Hf2MoSi2(101) surface in P4/mbm, No. 127, 11.4 Å film
functional: optB88-vdW
work function: 3.7 eV

LaPtPdAl2(100) surface in P4/nmm, No. 129, 4.4 Å film
functional: optB88-vdW
work function: 3.0 eV

NaLiTa2S4(10-10) surface in P-3m1, No. 164, 11.6 Å film
functional: mBEEF
work function: 4.5 eV

SrPt2CuGa(100) surface in I-4m2, No. 119, 4.2 Å film
functional: HSE
work function: 3.9 eV

VNiSi in Pnma, (010) surface, 3.5 Å film
functional: PBEsol+SOC
work function: 4.6 eV

Sr2P(001) surface in Fd-3m, No. 227, 12.5 Å film
functional: r2SCAN+D3(BJ)
work function: 2.7 eV

Zr5AlPb2(101) surface in I4/mcm, No. 140, 12.3 Å film
functional: LDA
work function: 3.5 eV

Hf2NbWC4 in C2/m, (010) surface, 4.7 Å film
functional: GGA-PBEsol
work function: 3.9 eV

HgSn3SbAs(100) surface in P2_1/m, No. 11, 8.7 Å film
functional: BLYP
remark: doubtful
work function: 3.9 eV

YSc2S3(11-20) surface in P-3m1, No. 164, 3.7 Å film
functional: HSE
work function: 2.8 eV

Zr2Co2Sn(100) surface in Cmmm, No. 65, 5.8 Å film
functional: LDA
work function: 3.7 eV

Ca2AgIn in Fm-3m, (110) surface, 5.3 Å film
functional: r²SCAN
work function: 3.0 eV

ScCu2Si in Cmcm, (001) surface, 12.6 Å film
functional: LDA
work function: 4.3 eV

SrZn, (001)-oriented slab, about 12 Å thick
functional: r²SCAN
work function: 2.8 eV

HfCo2Al5(100) surface in I4/mmm, No. 139, 3.9 Å film
functional: r²SCAN
work function: 4.3 eV

FeCoPt(110) surface in I4mm, No. 107, 9.5 Å film
functional: GGA-PBEsol
work function: 5.0 eV

VIr3(0001) surface in P6_3/mmc, No. 194, 4.3 Å film
functional: r2SCAN+SOC
work function: 5.1 eV

Mg3RuRh2Sn3 in P-62m, (10-10) surface, 13.0 Å film
functional: r²SCAN
work function: 4.3 eV

TiV2Ir(110) surface in Ama2, No. 40, 9.8 Å film
functional: MS0
work function: 4.0 eV

LaNi3Si2(10-10) surface in P6_3/mmc, No. 194, 10.2 Å film
functional: r²SCAN
work function: 4.4 eV

Sc4Co2Au, (0001)-oriented slab, about 14 Å thick (on the ordered crystal's own axes)
functional: LDA
work function: 2.9 eV

NbW in P4/nmm, (001) surface, 19.4 Å film
functional: r2SCAN+SOC
work function: 3.9 eV

Ca3InGa, (001)-oriented slab, about 8 Å thick ({110} on the underlying tetragonal axes), with Ba for the outermost Ca
functional: HISS
work function: 2.4 eV

Au2Sb in P63/mmc, (11-20) surface, 4.2 Å film
functional: GGA-PBEsol
work function: 4.8 eV

LaTlI, neutral v_La in a sheet, 24-atom cell
functional: r2SCAN+D3(BJ)-ATM
remark: doubtful
work function: 4.2 eV

Fe4Pt3Pd2 in C2/m, (100) surface, 8.0 Å film
functional: r²SCAN
work function: 4.5 eV

Sc5Ag4Zn in P4/mmm, (110) surface, 9.5 Å film
functional: HISS
work function: 3.8 eV

Hf4S7Se, neutral v_Hf (site 2 of 4) in a sheet, 36-atom cell
functional: r²SCAN
remark: doubtful
work function: 6.6 eV

anti-CdCl2-type diyttrium carbide(11-20) surface, 8.9 Å film
functional: LDA
work function: 2.9 eV
measured: Y2C (R-3m): work function 2.9 eV (polycrystal, photoelectron spectroscopy)

molybdenum(III) oxide(11-20) surface in R-3c, No. 167, 9.3 Å film
functional: HSE
work function: 4.0 eV

Sc4CN(010) surface in C2/m, No. 12, 6.5 Å film
functional: GGA-PBEsol
work function: 3.1 eV

LaPt2Ge(100) surface in Pnma, No. 62, 3.8 Å film
functional: r²SCAN
work function: 3.6 eV